crystal & space group & system & theory & remark & result & observed \\
\hline
Co2Cu4AgMg & Pmm2 & - & MACE-MPA-0 (machine-learned potential) & - & K0 113 GPa & - \\
Cd2Zn2SeTe3 & P-4m2 & - & mBJ & - & conduction-band effective mass 0.15 mₑ & - \\
BaBiBS4 & C2/m & - & DFT-PBEsol & - & volume 23.6 A^3/atom & volume 24.76 Å³/atom (293 K, diffraction) \\
ordered Sc0.125Al0.75Ga0.125N & P3m1 & - & DFT-r2SCAN & - & conduction-band effective mass 1.04 mₑ & - \\
Ni3In2Bi & P6/mmm & P6/mmm site ordering, fraction of unlike pairs = 67% & DFT (LDA) & doubtful: it includes the strain energy of another functional's geometry & ΔE relative to the P-6m2 configuration 13.15 meV atom⁻¹ & - \\
Lu3CuSnSe7 & P63 & - & MACE-MPA-0 (machine-learned potential) & doubtful & enthalpy of formation -1.20 eV atom⁻¹ & - \\
ordered ZnS0.5Se0.25Te0.25 & P3m1 & uniaxial [0001] strain of -1% & DFT-r2SCAN & - & unit-cell parameter a 3.994 Å; lattice parameter c 25.92 Å; ρ_calc 4.936 g/cm^3; mean distance to the closest neighbouring atom 2.388 Å; shortest bond length from S to its first coordination sphere 2.312 Å; d_max from S to its first coordination shell 2.403 Å & - \\
Sc6InGaAl4N12 & Cm & - & GW (G0W0@r2SCAN) & - & computed band gap 3.48 eV & - \\
CsIn3 & I-4m2 & uniaxial [001] strain of -0.5% & r2SCAN-L & doubtful: the gap is so narrow that the bands may be crossed or inverted & computed Eg (direct) 0.246 eV & - \\
RuPt & P4/mmm & - & PET-OMAD-S (machine-learned potential) & - & volume 14.1 A^3/atom & - \\
MgSc5Mn3Ni3 & Imm2 & - & HISS & - & net magnetic moment μ 0.83 μB per atom & - \\
Co3Ni7 & Amm2 & +2% uniaxial strain along [100], other dimensions held & DFT-PBEsol & - & D(E) averaged from about 0.2 eV below to about 0.2 eV above EF 1.304 states/eV per atom; electron spin polarization in an energy window around EF -76.11 %; maximum local spin moment 1.713 Bohr magnetons; ΔE vs. the undeformed cell 3.802 meV atom⁻¹; uniaxial normal stress (compression negative) 6.122 GPa & - \\
Ti3TeSe & Cmcm & - & OFR2 & doubtful & D(E) averaged from about 0.2 eV below to about 0.2 eV above EF 0.666 states/eV per atom & - \\
Mn3Fe2Co2 & R3m & under biaxial strain of +0.5% in the (0001) plane & DFT-PBEsol & - & volume 10.1 A^3/atom & - \\
CaWO4 & R-3m & fixed CaUO4 cell & DFT-PBEsol & - & mean distance to the closest neighbouring atom 2.086 Å; average W-site bond length (2 nearest neighbors) 1.866 Å & - \\
PbZnS2 & P4/mmm & - & N12-SX & - & computed band gap 0.00 eV & - \\
GeCl3 & R-3 & pressurized to 3 GPa & G0W0+BSE & - & ground-state direct-exciton binding energy 1.210 eV; lowest dipole-allowed exciton energy 5.665 eV; photon energy at which the absorption coefficient reaches 10 μm⁻¹ 5.499 eV; reflectivity R(λ = 589 nm) 8.718 %; optical constant n at 589 nm 1.838 & - \\
triclinic CuWO4 & P-1 & under biaxial strain of +2.4% in the (001) plane & DFT-PBEsol & - & D(E) averaged from about 0.4 eV below to about 0.4 eV above EF 0.393 states/eV per atom; ΔE vs. the undeformed cell 7.819 meV atom⁻¹; mean biaxial stress (tension positive) 4.799 GPa & - \\
CClN & I4mm & at 1.5 GPa & rVV10 & - & volume 19.7 A^3/atom & CClN (Pmmn) at ambient pressure: volume 21.63 Å³/atom (diffraction) \\
Hf4Ir3RhPt4Zn4 & P-43m & - & LDA (VWN) & - & computed band gap 0.00 eV & - \\
Cd4ZnHgSe5Te & Cm & -1.5% uniaxial strain along [001] & DFT-HSE06 & - & computed Eg (direct) 1.024 eV; ΔE vs. the undeformed cell 0.937 meV atom⁻¹; uniaxial normal stress (compression negative) -0.627 GPa & - \\
ordered CaS0.8Se0.2 & C2/m & - & DFT-PBEsol & - & directionally averaged hole effective mass (harmonic mean) 0.492 mₑ & - \\
Ca3PbSe4 & P4/mmm & - & vdW-DF-cx & - & volume 26.8 A^3/atom & - \\
RuInO4 & P21/c & under biaxial strain of -1.5% in the (001) plane & DFT-HSE06 & - & maximum local spin moment 2.134 Bohr magnetons & - \\
Mg6Te5Se & C2/m & - & M05 & - & computed band gap 2.04 eV & - \\
ordered InAl0.5Ga0.5Se3 & P1 & uniaxial [001] strain of +2.25% & DFT-r2SCAN & - & ΔE vs. the undeformed cell 2.238 meV atom⁻¹; uniaxial normal stress (compression negative) 1.210 GPa & - \\
MoAu4Ni3 & I4/mmm & pressurized to 6 GPa & EAM (force field) & - & volume 14.3 A^3/atom & - \\
SnClI3 & P63mc & - & GW (G0W0@r2SCAN) & - & computed band gap 4.11 eV & - \\
Ge3SnSe2Te2 & P4mm & - & DFT-r2SCAN & - & ρ_calc 5.870 g/cm^3; mean distance to the closest neighbouring atom 2.712 Å; unit-cell parameter a 4.190 Å; lattice parameter c 12.08 Å; average Ge-site bond length (6 nearest neighbors) 2.987 Å & - \\
Co10CuPd & P-6m2 & - & optB88-vdW & doubtful: it includes the strain energy of another functional's geometry & enthalpy of formation 0.07 eV atom⁻¹ & - \\
ordered Na0.25Li0.75AuBr2 & R-3m & under biaxial strain of -1.2% in the (0001) plane & DFT-HSE06 & - & out-of-plane strain ε⊥ for the (0001) orientation 0.403 % & - \\
MnMo7 & P4/mmm & under biaxial strain of +1.6% in the (100) plane & SevenNet-l3i5 (machine-learned potential) & - & volume 15.7 A^3/atom & - \\